MACE-MPA-0+D3(BJ) (machine-learned potential) run on GaBAs2 in #160, (0001) in-plane biaxial strain of -1.5% finished: volume = 17.7 Å3/atom
GGA-PBEsol run on SrAlGeH in P3m1 finished: volume = 18.7 Å3/atom
optB88-vdW run on L12 LuAl3 finished: electronic density of states near the Fermi level (within about 0.2 eV) = 0.337 states/eV per atom, average v_F = 7.112 10⁵ m/s
r²SCAN run on K2NiF4-type strontium orthotitanate, (001) in-plane biaxial strain of -1% finished: m_h* (harmonic average over directions) = 1.467 m0, E_strained − E_unstrained = 2.674 meV atom⁻¹, mean in-plane stress (negative in compression) = -2.930 GPa
PET-MAD-S 1.6 (machine-learned potential) run on WMoCSi in #156 finished: E_form = -0.14 eV atom⁻¹
GGA-PBEsol run on perovskite potassium magnesium fluoride in #221 finished: lowest optical phonon frequency at Γ (imaginary shown as negative) = 143.2 cm-1, direction-averaged lattice contribution to the thermal conductivity at 300 K = 6.012 W/m-K, average κ_L at 300 K (isotopically pure) = 6.061 W/m-K; vs lab value: thermal conductivity 10 W/(m K) (295 K)
GGA-PBEsol run on cubic scandium nitride finished: a-axis lattice constant = 4.472 Å, density ρ = 4.378 g/cm3, average distance from each atom to its closest neighbor = 2.236 Å, mean nearest-neighbour (NN) distance of scandium for a coordination number of 6 = 2.236 Å; vs lab value: a = 4.505 Å (NaCl type), density 4.2 g/cm³
r²SCAN run on ordered Hf0.5Ti0.5N in #160 finished: electrical resistivity at 300 K = 28.5 μΩ·cm
r²SCAN run on rock-salt RbBr in Fm-3m (remark: without LO-TO splitting) finished: top zone-centre optical mode = 89 cm-1; vs lab value: RbBr (Fm-3m): highest zone-centre phonon 88 cm⁻¹ (film, far-infrared transmission)
LDA run on AlBP2 in #115, at the lattice parameters of GaBP2 finished: calculated energy gap = 0.51 eV
GGA-PBEsol run on zinc blende ZnSe in #216, (111) in-plane biaxial strain of +1% finished: volume = 22.6 Å3/atom; vs lab value: unstrained ZnSe (F-43m): volume 22.55 Å³/atom (diffraction)
rev-vdW-DF2 run on galena (lead(II) sulfide) in #225 finished: E_form = -0.72 eV atom⁻¹; vs lab value: formation enthalpy -100.4 kJ/mol (298 K)
GGA-PBEsol run on magnesium cyanamide in #166 finished: C13 = 60.44 GPa, C33 = 382.1 GPa, C44 = 2.87 GPa, polycrystalline Poisson's ratio ν (Hill average) = 0.385
LDA+U run on rutile ZnF2 in P42/mnm, +1% biaxial strain in the (001) plane finished: calculated energy gap = 4.08 eV; vs lab value: unstrained ZnF2 (P42/mnm): band gap 7.0 eV
GGA-PBE run on ScInAlN3 in #156 finished: volume = 11.1 Å3/atom
MS2 run on TaNbWC3 in #107 finished: calculated energy gap = 0.00 eV